Computed values

## InO$_3$Y (space group Pm$\bar{3}$m, #221)
evGW0 from r²SCAN results
minimum direct band gap (evGW0): 4.58 eV

## La4O4Se3 (space group Amm2)
evGW0 from r²SCAN results
minimum direct band gap (evGW0): 2.96 eV
experiment: band gap = 1.9 eV (powder, diffuse reflectance)

## GaO$_6$Y$_3$ (space group Cmc2$_1$, #36)
evGW0 from r²SCAN results
minimum direct band gap (evGW0): 6.43 eV
experiment: band gap = 5.49 eV (powder, UV-visible absorption)

## AsKLi$_2$ (space group Pmmn, #59)
evGW0 from r²SCAN results
minimum direct band gap (evGW0): 2.04 eV

## CFO$_3$Rb$_3$ (space group R$\bar{3}$c, #167)
evGW0 from r²SCAN results
minimum direct band gap (evGW0): 7.56 eV

## cubic AlLaO$_3$ (space group Pm$\bar{3}$m, #221)
evGW0 from r²SCAN results
minimum direct band gap (evGW0): 5.92 eV
experiment: AlLaO3 (R-3c): band gap = 5.6 eV (single crystal, optical measurement)

## BI$_3$ (space group P6$_3$/m, #176)
evGW0 from r²SCAN results
minimum direct band gap (evGW0): 5.08 eV